compound & space group & case & theory & remark & result & experiment \\
\hline
GeC$_{5}$ & P3m1, no. 156 & biaxially strained by +2.4% in the (0001) plane & DFT-LDA & - & effective mass of electrons 0.45 m₀ & - \\
NiHf$_{2}$ & Fm-3m, no. 225 & - & vdW-DF-C09 & - & frequency of the lowest Γ-point optical mode (negative values denote imaginary frequencies) 152.4 cm-1 & - \\
Sc$_{2}$AlN$_{3}$ & P-3m1, no. 164 & - & r²SCAN & - & calculated smallest direct gap 1.735 eV & - \\
InAlPAs & P3m1, no. 156 & +1% biaxial strain in (0001), no Poisson relaxation & SevenNet-0+D3(BJ) (machine-learned potential) & - & frequency of the lowest Γ-point optical mode (negative values denote imaginary frequencies) 64.74 cm-1 & - \\
rock-salt NaI & - & external pressure of 1.5 GPa & DFT-LDA & - & calculated smallest direct gap 3.569 eV & NaI (Fm-3m) at ambient pressure: band gap 5.8 eV \\
Sr$_{3}$FeWO$_{7}$ & I4mm, no. 107 & - & GGA-PBE & - & DOS within ~0.4 eV of E$_{F}$ 0.312 states/eV per atom; DOS spin polarization near E$_{F}$ -47.21 %; largest local magnetic moment (spin contribution) 3.309 Bohr magnetons & - \\
NbMoSSe$_{3}$ & P3m1, no. 156 & - & DFT-LDA & - & volume 19.4 Å^3/atom & - \\
GeS & - & two-dimensional crystal, using the SnS cell parameters & PBE+SOC & - & harmonic mean of the directional hole effective masses 1.187 m₀ & - \\
MnCo2NiAl4 & Pmmm & Pmmm order & WC & - & DOS within ~0.4 eV of E$_{F}$ 0.520 states/eV per atom; DOS spin polarization near E$_{F}$ -25.97 %; largest local magnetic moment (spin contribution) 1.296 Bohr magnetons & - \\
PtCu$_{6}$ & R-3m, no. 166 & external pressure of 10 GPa & GGA-PBEsol & - & volume 11.5 Å^3/atom & - \\
yavapaiite-type BaMoP$_{2}$O$_{8}$ & - & biaxially strained by +0.8% in the (001) plane & PET-OMat-S (machine-learned potential) & - & volume 15.1 Å^3/atom & unstrained BaMoP2O8 (C2/m): volume 14.06 Å³/atom (diffraction) \\
LiAg$_{3}$O$_{2}$ & R-3m, no. 166 & - & r²SCAN+D3(BJ)-ATM & - & volume 16.0 Å^3/atom & LiAg3O2 (Ibam): volume 14.10 Å³/atom (diffraction) \\
HfZr2NbO8 & R-3m & at 2.5 GPa & AM05 & doubtful & DOS within ~0.4 eV of E$_{F}$ 0.314 states/eV per atom & - \\
PdIn & R-3m, no. 166 & - & GGA-PBE & - & volume 19.0 Å^3/atom & - \\
V$_{2}$FeAu & P4/mmm, no. 123 & external pressure of 8 GPa & GGA-PBEsol & - & volume change -3.682 % & - \\
GaNbSe2Te2 & P-6m2 & - & r²SCAN+D3(BJ) & - & volume 24.0 Å^3/atom & - \\